First-principles data

With LDA, we obtain for a Se_{S}× center in SnGeSSe (space group R3m, No. 160) (vs. pure elements, 28 atoms/cell) (remark: doubtful: it relaxed to a cell whose proportions differ from the given one's by over 8%) a defect formation enthalpy ΔH_f of 0.25 eV.
Calculations on L21 Ni2MnIn(110) (film thickness 6.4 Å) with PBE (remark: doubtful: the result may have an error that comes from the set-up or the analysis) yield a maximum atom-resolved spin moment of 3.712 μB.
Calculations on Ge2Si2N4SO (space group Cm, No. 8) with PBE yield an enthalpy of mixing ΔH_mix from the Cm end members GeSiN2O and GeSiN2S of -41.83 meV per atom.
With PBEsol, we obtain for the (010) surface of CdHg2Te3 (space group Imm2) (20.8 Å film) a conduction band minimum below the vacuum level of 4.67 eV.
Calculations on a freestanding sheet of SnSSe (space group P3m1, No. 156) (N = 5 layers) with HSEsol yield a calculated band-gap energy of 1.25 eV. Experimentally, SnSSe (alloy, P-3m1) has a band gap of 1.59 eV (nanostructure, diffuse reflectance).
With PBE+D3, we obtain for In2GaSe3 (space group Cm, No. 8) a CBM effective mass of 0.08 m_e.
With PBEsol, we obtain for ordered Si0.5Ge0.5O2(110) (space group I41md, No. 109) (film thickness 6.5 Å) a conduction band minimum below the vacuum level of 5.51 eV.
With PBEsol, we obtain for a Co_{i}× center in spinel ZnCo2S4 (calculated in a cell of 28 atoms) a largest displacement magnitude among host-lattice atoms of 0.323 Å.
Calculations on t-HfO2 with PBEsol yield a calculated band-gap energy of 4.57 eV. Measurements on HfO2 (phase not stated) find a band gap of 5.6 eV (approximate, gate dielectric).
With HSE06@PBE, we obtain for the (10-10) surface of wurtzite AlAs (space group P63mc) (17.4 Å film) a calculated min. direct gap of 2.361 eV. When bulk AlAs (zinc blende, F-43m) is measured, the smallest direct gap is 2.9 eV (photoresponse of surface barrier contact).
Calculations on a Nb_{Hf} center (next to 4 Se and 2 Te) in ordered HfTe0.5Se1.5 (space group P-3m1, No. 164) (25% Nb-doped) with rev-vdW-DF2 yield a N(E) within ~0.4 eV of E_F of 0.337 states/eV per atom.
With PBE, we obtain for ordered W0.25Mo0.75(010) (space group Cmmm, No. 65) (film thickness 4.5 Å) a mean nearest-neighbor separation of 2.568 Å, a film thickness measured between the outermost atomic centers of 2.065 Å and a min. internuclear distance of 2.530 Å.
Calculations on Nb4N5(001) (space group I4/m, No. 87) (film thickness 4.3 Å) with PBE yield a N(E) within ~0.2 eV of E_F of 0.238 states/eV per atom.
Calculations on ordered PtGe0.5Si0.5(100) (space group Pmma, No. 51) (film thickness 7.4 Å) with PBEsol (remark: doubtful) yield an E_vac − E_F of 5.00 eV.
With PET-OMAD-S (machine-learned potential), we obtain for an As_{Ge} center (next to 4 Ge) in Ge3C (space group P-3m1, No. 164) (1-in-24 replacement) a substitutional energy of 0.21 eV.
With r²SCAN+rVV10, we obtain for a sheet of GeSb2Se2Te2 (space group R3m) (1 layer) an enthalpy of formation of -0.11 eV per atom.
With r2SCAN, we obtain for a Ta_{Zr} center (6-fold site) in Zr2SSe2Te (space group P3m1, No. 156) (1-in-8 replacement) a maximum atom-resolved spin moment of 0.322 μB.
With r2SCAN, we obtain for AgCu2Sn(001) (space group Cmcm, No. 63) (film thickness 8.8 Å) a N(E) within ~0.2 eV of E_F of 0.283 states/eV per atom.
With WC, we obtain for hcp Ag a N(E) within ~0.2 eV of E_F of 0.296 states/eV per atom.
With PBEsol, we obtain for La4Hf2ZrO12 (space group R-3, No. 148) an enthalpy of mixing ΔH_mix from the R-3 end members La4Zr3O12 and La4Hf3O12 of 1.777 meV per atom and a harmonic average of the effective mass of holes over crystal directions of 1.099 m_e.
Calculations on a sheet of 2H-VS2 (space group P63/mmc) (1 layer) with rev-vdW-DF2 yield a calculated band-gap energy of 0.00 eV.
With r²SCAN+rVV10, we obtain for scheelite-type PbMoO4 a mean atomic volume of 14.7 Å3/atom. Experimentally, PbMoO4 (I41/a) has a volume of 14.88 Å³/atom (diffraction).
Calculations on Mo3MnAl2(110) (space group P4mm, No. 99) (film thickness 8.7 Å) with PBE (remark: doubtful: it includes the strain energy of another functional's geometry) yield a surface energy σ of 2.12 J m⁻².
Calculations on rock salt SrO(110) (film thickness 5.4 Å) with HSE06 yield a calculated min. direct gap of 2.060 eV. In experiments on SrO (Fm-3m), the smallest direct gap is 5.79 eV (at X, at an unstated temperature, by optical measurements, on a single crystal).
With rev-vdW-DF2, we obtain for SnBiSbTe4 (space group R3m, No. 160) an a of 4.407 Å, a lattice constant c of 41.68 Å, a volumetric mass density of 6.822 g/cm3, a mean nearest-neighbor separation of 3.102 Å and an average spacing between adjacent layers of 13.89 Å.
Calculations on a sheet of BC8 (far pair) with RPBE yield a maximum atom-resolved spin moment of 0.003 μB.
Calculations on GeSn2S3Se3 (space group Cm) with r²SCAN+rVV10 yield a mean atomic volume of 23.6 Å3/atom.
Calculations on a freestanding sheet of CeZrO2S2 (space group R3m, No. 160) (1 ML) with PBE+D3(BJ) (remark: doubtful) yield an ionization energy of 7.32 eV.
With r2SCAN, we obtain for a P_{C} center in Al2CO (space group P-6m2, No. 187) (1-in-8 replacement) a net spin magnetic moment per cell of 0.999 μB and a maximum atom-resolved spin moment of 0.071 μB.
Calculations on Fe substituting for Pt (site 3 of 3) in Pt3Se4Te2 (space group P3m1) (1 in 12) with rev-vdW-DF2 yield a N(E) within ~0.4 eV of E_F of 0.363 states/eV per atom, a near-E_F spin polarization of -11.14 %, a net spin magnetic moment per cell of 0.618 μB and a maximum atom-resolved spin moment of 0.701 μB.
With LDA, we obtain for ordered Sc0.8Al0.2N(110) (space group I4/mmm, No. 139) (film thickness 6.7 Å) an ionization energy of 3.69 eV.
Calculations on an In_{As} center in Mo6GaAs (space group Pm-3, No. 200) (1-in-4 replacement) with PBE yield a N(E) within ~0.4 eV of E_F of 0.524 states/eV per atom.